First-principles data

Formula	Symmetry	Case	Method	Mean atomic volume [Å³ per atom]	observed
Sb3Se2	R-3m, no. 166	-	PET-OMAD-S (machine-learned potential)	27	-
Pd2AuAl	P4/mmm	-	HSE03	15	-
LaRhAs	I41md	-2.25% biaxial strain in the (001) plane	SOGGA	21	unstrained LaRhAs (I41md): volume 21.84 Å³/atom (diffraction)
alpha-tin	Fd-3m, no. 227	+1.2% (001) biaxial strain	DFT-HSE06	36	unstrained Sn (Fd-3m): volume 34.19 Å³/atom (diffraction)
Sn5SSe3Te	R3m, no. 160	-	DFT (LDA)	27	-
SiH3Br (silyl bromide)	Cmc21, no. 36	under 1 GPa	r2SCAN+D3(BJ)	16	-
PdAl3	P21/m, no. 11	-	PET-MAD-S 1.6 (machine-learned potential)	15	-
3R-molybdenum disulphide	R3m, no. 160	uniaxially strained by +3% along [11-20]	BEEF-vdW	20	unstrained MoS2 (R3m): volume 17.68 Å³/atom (diffraction)